Computed values

Ag2CuSn (space group P21/m), +2.4% biaxial strain in the (001) plane
functional: PET-OMat-S (machine-learned potential)
energy relative to the unstrained structure: 3.127 meV per atom
mean biaxial stress (tension positive): 1.176 GPa

TiCoAl2 (space group Fm-3m), at 4.5 gigapascals
functional: r²SCAN
density of states within about 0.2 eV of the Fermi energy: 0.765 states/eV per atom
average electron speed at the Fermi level: 2.677 10⁵ m/s
spin polarization P close to the Fermi level: 60.38 %

α-quartz GeO2 (space group P3221), +2% biaxial strain in the (0001) plane
functional: PBEsol
remark: without LO-TO splitting
top zone-centre optical mode: 906 1/cm
experimental value: unstrained GeO2 (P3121): highest zone-centre phonon = 960 cm⁻¹ (Raman)

GeSi15 (space group Amm2), -2.4% biaxial strain in the (010) plane
functional: PBEsol
maximum distance from Si to its first-shell neighbors: 2.384 Å
perpendicular strain ε⊥ along the (010) normal: 1.539 %

PbSiAs2 (space group R3m), (0001) plane strained biaxially by +1.5%
functional: MACE-MPA-0+D3(BJ) (machine-learned potential)
remark: without LO-TO splitting
top zone-centre optical mode: 375 1/cm

Li4Cl3Br (space group C2/m), +3% biaxial strain in the (001) plane
functional: PBEsol
unit cell dimension a: 12.44 Å
b: 3.753 Å
lattice constant c: 6.229 Å
density ρ: 2.491 g/cm3
nearest-neighbor distance averaged over all atoms: 2.515 Å
minimum first-shell distance around Br: 2.611 Å

ScInN2 (space group Pmn21), uniaxially strained by +2.4% along [001], zero transverse strain
functional: B3PW91
calculated Eg: 2.72 eV

ScGa2AlO6 (space group R3)
functional: PBE
unit cell dimension a: 5.076 Å
lattice constant c: 13.77 Å
density ρ: 4.983 g/cm3
nearest-neighbor distance averaged over all atoms: 1.945 Å
minimum first-shell distance around Sc: 2.048 Å
maximum distance from Sc to its first-shell neighbors: 2.204 Å